First-principles data

When BSbO4 [No. 181] is calculated with DFT (PBE), the ΔE (vs. P3121 phase) is 118.0 meV per atom.
When Janus SnSSe is calculated with PBE+D3(BJ), the a is 3.753 Å, the unit cell dimension c is 5.908 Å, the density ρ is 5.292 g/cc and the mean nearest-neighbor separation is 2.643 Å.
When NiAs2V2O8 [P21/c] is calculated with PBE+U, the volume is 12.7 Å3/atom.
We ran MACE-MPA-0 (machine-learned potential) on ordered CuIn0.5Ga0.5O2 [No. 164] (-2.4% uniaxial strain along [1-100]) and found that its volume is 12.8 Å3/atom.
When GeNb2O6 [R3] is calculated with r2SCAN meta-GGA (remark: doubtful: it includes the strain energy of another functional's geometry), the formation energy from the elements is -2.52 eV atom⁻¹.
When glaserite-type V2YK3O8 is calculated with PBE+U, the a is 6.010 Å and the unit cell dimension c is 7.689 Å. Experimentally, V2YK3O8 (P-3m1) has a = 5.889, c = 7.63 Å (293 K, diffraction).
When AlGa2As3 [No. 44] (+1.5% biaxial strain in the (001) plane) is calculated with GLLB-SC, the me* is 0.07 mₑ.
We ran PET-OMat-S (machine-learned potential) on Cr6BSnSi [No. 174] and found that its lowest optical phonon frequency at Γ (imaginary shown as negative) is 27.33 cm^-1.
We ran DFT (PBE) on ordered Sn0.25Ge0.125Si0.625 [No. 8] (+2.4% uniaxial strain along [001]) and found that its strain energy is 3.872 meV per atom and its longitudinal stress in uniaxial tension (+) or compression (−) is 2.160 GPa.
We ran rev-vdW-DF2 on CdSn3O4 [No. 12] and found that its volume is 16.5 Å3/atom.
We ran SCAN on V6CN5 [P2/m] (+2% biaxial strain in the (001) plane) and found that its mean density of states in a window of roughly ±0.4 eV centred on EF is 0.808 states/eV per atom.
When rhombohedral BiFeO3 [R3c] is calculated with PBE+U, the formation energy from the elements is -1.68 eV atom⁻¹.
We ran DFT (PBE) on MnEr2B2 [No. 136] and found that its a is 5.712 Å and its unit cell dimension c is 9.778 Å.
When ZnAu3 [No. 221] is calculated with optB88-vdW, the elastic stiffness coefficient c44 is 37.06 GPa, the VRH Poisson's ratio is 0.427, the polycrystalline longitudinal sound velocity is 3.252 km s⁻¹, the transverse sound velocity vt of the polycrystalline aggregate is 1.161 km s⁻¹ and the Debye characteristic temperature from elastic data is 151.7 K.
We ran PBE+U on BaInCrO4 [P-6] and found that its formation energy from the elements is -2.34 eV atom⁻¹.
We ran r2SCAN+rVV10 on ordered CaZr0.5Ti0.5O3 [No. 123] (on the lattice of Pb2ZrTiO6) and found that its calculated min. direct gap is 2.305 eV.
We ran DFT (PBEsol) on Sn3HfO8 [No. 65] (at 1.5 GPa) and found that its mh* (harmonic average over directions) is 0.997 mₑ.
When ordered ZnS0.75Se0.25 [No. 156] is calculated with HSE06@PBE, the calculated min. direct gap is 2.745 eV.
When antimony telluride [No. 166] (-3% biaxial strain in the (0001) plane) is calculated with MACE-MPA-0+D3(BJ) (machine-learned potential), the lowest optical phonon frequency at Γ (imaginary shown as negative) is 54.96 cm^-1.
When RuCo5 [P2/m] (+1% uniaxial strain along [010], other dimensions held) is calculated with revPBE, the calculated energy band gap is 0.00 eV.
We ran r2SCAN meta-GGA on PbSnGe2 [No. 25] (-2.4% biaxial strain in the (100) plane) and found that its lowest optical phonon frequency at Γ (imaginary shown as negative) is 27.62 cm^-1.
We ran MACE-MPA-0 (machine-learned potential) on neodymium oxybromide [No. 67] (+0.75% uniaxial strain along [100]) and found that its volume is 20.8 Å3/atom. When unstrained NdOBr (P4/nmm) is measured, the volume is 20.49 Å³/atom (diffraction).
We ran DFT (PBE) on manganese selenide [No. 166] and found that its calculated energy band gap is 0.59 eV. As measured, MnSe (NaCl type, Fm-3m) has a band gap of 2.5 eV.
We ran DFT (PBEsol) on CaAgZn [C2/m] (-1.5% biaxial strain in the (001) plane) and found that its maximum distance from Ca to its first-shell neighbors is 3.788 Å and its strain along the (001) plane normal is 1.697 %.
When Ni6Co3Fe2Mn [No. 25] is calculated with MACE-MPA-0 (machine-learned potential), the incompressibility is 184 GPa.
We ran SCAN on a sheet of Hf2SSe3 (+3% biaxial strain in its plane) and found that its calculated min. direct gap is 1.397 eV.
When Ni3FeB2 [No. 42] (-0.75% biaxial strain in the (100) plane) is calculated with PET-OMat-S (machine-learned potential), the volume is 8.7 Å3/atom.
When vacancy-ordered double perovskite cesium tin(IV) iodide (-2.25% uniaxial strain along [111]) is calculated with DFT (PBE), the a is 12.01 Å, the density ρ is 4.401 g/cc, the mean nearest-neighbor separation is 3.194 Å, the shortest I–neighbor distance in the first coordination shell is 2.909 Å, the maximum distance from I to its first-shell neighbors is 2.909 Å and the average strain perpendicular to the loading direction is 0.595 %. When unstrained Cs2SnI6 (cubic vacancy-ordered perovskite, Fm-3m) is measured, a = 11.628 Å (powder XRD).
We ran DFT (PBE) on daubréelite (iron chromium sulfide) and found that its volume is 17.3 Å3/atom. When it is measured, the volume is 17.83 Å³/atom (diffraction).
When a 2D sheet of ZrPI is calculated with DFT (PBEsol), the lowest optical phonon frequency at Γ (imaginary shown as negative) is 88.85 cm^-1.
We ran DFT (PBE) on WNb [No. 221] and found that its volume is 17.0 Å3/atom.
When GaInZn3O6 [No. 160] (+3.6% biaxial strain in the (0001) plane) is calculated with DFT (PBEsol), the a is 3.412 Å, the unit cell dimension c is 40.12 Å, the density ρ is 5.871 g/cc, the mean nearest-neighbor separation is 1.977 Å, the shortest In–neighbor distance in the first coordination shell is 2.217 Å and the maximum distance from In to its first-shell neighbors is 2.227 Å.